| formula | symmetry | case | theory | remark | result | measured |
|---|---|---|---|---|---|---|
| GeP | R3̄m, #166 | free-standing 2D crystal, 1 layer thick | rVV10 | - | ionization energy 5.9 eV | - |
| Hf6MnAsP | P-6 | - | HSE06 | doubtful: it includes the strain energy of another functional's geometry | energy of mixing ΔE_mix (reference states: Hf₆MnAs₂ and Hf₆MnP₂, both in space group P6̄2m) -0.673 meV/atom | - |
| WMoS₂Te₂ | Pm, #6 | free-standing 2D crystal, 1 layer thick | rVV10 | - | cleaving energy 0.3 J/m² | - |
| SnSe₂ | - | free-standing 2D crystal | HSE06@PBE | - | CBM depth below vacuum 5.0 eV | - |
| 2H delafossite AgAlO₂ | - | Co(Al) defect, 1-in-8 replacement | HSE06 | - | calculated widest band gap in the vicinity of the Fermi level 2.792 eV; calculated E_LUMO − E_HOMO 2.792 eV | undoped AgAlO2 (Pna21): band gap = 2.95 eV (powder) |
| In₂Ga₂P₃As | P1, #1 | - | HSE06 | - | calculated widest band gap in the vicinity of the Fermi level 1.246 eV; calculated E_LUMO − E_HOMO 1.246 eV | - |
| SrY₄Se₅(110) | C2/m, #12 | 7.7 Å thick | HSE06 | - | calculated band gap Eg 0.0 eV | - |
| La₂Rh₂Au | P4/mbm, #127 | - | HSE06 | - | density of states N(E) averaged over approximately EF ± 0.4 eV 0.488 states/eV per atom | - |